First-principles data

- Mn2NdGe2 (I4/mmm, #139): DFT (r2SCAN) (remark: 4f moments left out) maximum local magnetic moment 3.64 μB, net magnetization 0.00 T, magnitude of the spin polarization at the Fermi level 0.0 %, magnetic energy difference ΔE = E_other − E_FM (lowest-energy other order) -76 meV per magnetic atom; vs experiment: ordered moment 2.7 μB (for Mn, 2 K, neutron diffraction), saturation moment per atom 1.2 μB (ThCr2Si2 type, powder, 4.2 K, at 20 kOe, Faraday method)
- Mn2SrO4 (P-1, #2): r²SCAN+U+rVV10 maximum local magnetic moment 3.26 μB, net magnetization 0.00 T, magnetic energy difference ΔE = E_other − E_FM (lowest-energy other order) -53.8 meV per magnetic atom
- PuNa4O5 (I4/m, #87): DFT (r2SCAN) maximum local magnetic moment 1.98 μB, net magnetization 0.18 T, magnetic energy difference ΔE = E_other − E_FM (lowest-energy other order) 4.3 meV per magnetic atom
- Cs2CrTiCl6 (P21/c): r²SCAN+U (remark: the magnetic order is undecided) maximum local magnetic moment 3.42 μB, net magnetization 0.08 T, magnetic energy difference ΔE = E_other − E_FM (lowest-energy other order) -105 meV per magnetic atom
- W2CoLi2O8 (P-1, #2): DFT (PBE) maximum local magnetic moment 2.44 μB, net magnetization 0.00 T, magnetic energy difference ΔE = E_other − E_FM (lowest-energy other order) -10 meV per magnetic atom
- PtNi3Co4 (R-3m, #166): DFT (r2SCAN) maximum local magnetic moment 2.02 μB, net magnetization 1.28 T, magnitude of the spin polarization at the Fermi level 65 %, magnetic energy difference ΔE = E_other − E_FM (lowest-energy other order) 107.4 meV per magnetic atom
- MnKI3 (Pnma, #62): DFT (PBE) maximum local magnetic moment 4.39 μB, net magnetization 0.00 T, magnetic energy difference ΔE = E_other − E_FM (lowest-energy other order) -13 meV per magnetic atom
- Be4Mn7Si10 (I4/mmm, #139): DFT (PBEsol) (remark: the magnetic order is undecided) maximum local magnetic moment 1.17 μB, net magnetization 0.06 T, magnitude of the spin polarization at the Fermi level 49 %, magnetic energy difference ΔE = E_other − E_FM (lowest-energy other order) 0.0 meV per magnetic atom
- PdCoLiF6 (P-31c, #163): DFT (r2SCAN) maximum local magnetic moment 1.39 μB, net magnetization 0.00 T, magnetic energy difference ΔE = E_other − E_FM (lowest-energy other order) -135.5 meV per magnetic atom
- WHBr2 (Cmcm, #63): r²SCAN+U+rVV10 maximum local magnetic moment 1.04 μB, net magnetization 0.00 T, magnetic energy difference ΔE = E_other − E_FM (lowest-energy other order) -515 meV per magnetic atom
- Fe3NiLi2F12 (P2, #3): r²SCAN+U maximum local magnetic moment 4.08 μB, net magnetization 0.71 T, magnetic energy difference ΔE = E_other − E_FM (lowest-energy other order) -24.3 meV per magnetic atom
- Pb3La5Se (P63/mcm, #193): DFT (r2SCAN) maximum local magnetic moment 0.19 μB, net magnetization 0.04 T, magnitude of the spin polarization at the Fermi level 80 %, magnetic energy difference ΔE = E_other − E_FM (lowest-energy other order) 13 meV per magnetic atom
- manganese ferrite (MnFe2O4) (Cm, #8): r²SCAN+U maximum local magnetic moment 3.99 μB, net magnetization 0.76 T, magnetic energy difference ΔE = E_other − E_FM (lowest-energy other order) -120 meV per magnetic atom; vs experiment: MnFe2O4 (spinel, Fd-3m): ordered moment 4.6 μB (for Mn, 4.2 K, tetrahedral A-site average, about 81% Mn, rest Fe, neutron diffraction), saturation magnetisation 0.503 T (293 K)
- CoK2Te2 (Ibam, #72): r²SCAN+rVV10 maximum local magnetic moment 2.26 μB, net magnetization 0.00 T, magnetic energy difference ΔE = E_other − E_FM (lowest-energy other order) -121 meV per magnetic atom
- MnCoBa2O6 (Pmma, #51): r²SCAN+U maximum local magnetic moment 2.52 μB, net magnetization 0.00 T, magnetic energy difference ΔE = E_other − E_FM (lowest-energy other order) -60 meV per magnetic atom
- CuCl3 (R-3, #148): r²SCAN+rVV10 maximum local magnetic moment 0.81 μB, net magnetization 0.27 T, magnetic energy difference ΔE = E_other − E_FM (lowest-energy other order) 2 meV per magnetic atom
- FeNaO3 (Fddd, #70): r²SCAN+U maximum local magnetic moment 2.74 μB, net magnetization 0.00 T, magnetic energy difference ΔE = E_other − E_FM (lowest-energy other order) -87 meV per magnetic atom
- Ag3Rb3F13 (P1, #1): DFT (r2SCAN) (remark: the magnetic order is undecided) maximum local magnetic moment 0.39 μB, net magnetization 0.03 T, magnetic energy difference ΔE = E_other − E_FM (lowest-energy other order) 0.0 meV per magnetic atom
- TiNi4Li2O8 (P-1, #2): DFT (r2SCAN) maximum local magnetic moment 1.62 μB, net magnetization 0.17 T, magnetic energy difference ΔE = E_other − E_FM (lowest-energy other order) -117 meV per magnetic atom
- manganese sulfate (MnSO4) (Fdd2, #43): r²SCAN+U maximum local magnetic moment 4.24 μB, net magnetization 0.00 T, magnetic energy difference ΔE = E_other − E_FM (lowest-energy other order) -6.4 meV per magnetic atom; vs experiment: MnSO4 (orthorhombic, Cmcm): ordered moment 4.8 μB (for Mn, 4.2 K)
- Ga2Ru3Y (P6/mmm, #191): DFT (r2SCAN) maximum local magnetic moment 0.89 μB, net magnetization 0.28 T, magnitude of the spin polarization at the Fermi level 11 %, magnetic energy difference ΔE = E_other − E_FM (lowest-energy other order) 14 meV per magnetic atom
- TiCoAuZn (P4/nmm): DFT (r2SCAN) maximum local magnetic moment 1.54 μB, net magnetization 0.26 T, magnitude of the spin polarization at the Fermi level 55 %, magnetic energy difference ΔE = E_other − E_FM (lowest-energy other order) 9 meV per magnetic atom
- MnAs8Te (P21/m, #11): DFT (r2SCAN) maximum local magnetic moment 4.09 μB, net magnetization 0.00 T, magnetic energy difference ΔE = E_other − E_FM (lowest-energy other order) -382 meV per magnetic atom
- Ru3U2Si (R-3m, #166): DFT (PBE) maximum local magnetic moment 0.66 μB, net magnetization 0.15 T, magnitude of the spin polarization at the Fermi level 70 %, magnetic energy difference ΔE = E_other − E_FM (lowest-energy other order) 6 meV per magnetic atom
- Co4MnSc3 (Im-3m, #229): DFT (r2SCAN) maximum local magnetic moment 3.43 μB, net magnetization 0.53 T, magnitude of the spin polarization at the Fermi level 13 %, magnetic energy difference ΔE = E_other − E_FM (lowest-energy other order) 76.8 meV per magnetic atom
- NiPO4 (C2/c): DFT (r2SCAN) (remark: the magnetic order is undecided) maximum local magnetic moment 0.97 μB, net magnetization 0.20 T, magnitude of the spin polarization at the Fermi level 20 %, magnetic energy difference ΔE = E_other − E_FM (lowest-energy other order) 3.3 meV per magnetic atom
- CrCsF4 (Cmcm, #63): r²SCAN+U maximum local magnetic moment 2.37 μB, net magnetization 0.31 T, magnetic energy difference ΔE = E_other − E_FM (lowest-energy other order) 0.0 meV per magnetic atom
- 6H perovskite Fe2Ba3TeO9: r²SCAN+U maximum local magnetic moment 3.91 μB, net magnetization 0.00 T, magnetic energy difference ΔE = E_other − E_FM (lowest-energy other order) -23 meV per magnetic atom
- L21 InAu2Gd: DFT (r2SCAN) (remark: the magnetic order is undecided) maximum local magnetic moment 7.08 μB, net magnetization 0.00 T, magnitude of the spin polarization at the Fermi level 0.0 %, magnetic energy difference ΔE = E_other − E_FM (lowest-energy other order) -2 meV per magnetic atom
- GaBeGd (P-6m2, #187): DFT (r2SCAN) maximum local magnetic moment 7.25 μB, net magnetization 1.61 T, magnitude of the spin polarization at the Fermi level 29 %, magnetic energy difference ΔE = E_other − E_FM (lowest-energy other order) 72 meV per magnetic atom
- Mn3CAs (P-4m2, #115): DFT (r2SCAN) maximum local magnetic moment 3.31 μB, net magnetization 0.00 T, magnitude of the spin polarization at the Fermi level 0.0 %, magnetic energy difference ΔE = E_other − E_FM (lowest-energy other order) -177 meV per magnetic atom
- Co2CsS4 (I4/m, #87): DFT (r2SCAN) maximum local magnetic moment 2.00 μB, net magnetization 0.00 T, magnitude of the spin polarization at the Fermi level 0.0 %, magnetic energy difference ΔE = E_other − E_FM (lowest-energy other order) -79.5 meV per magnetic atom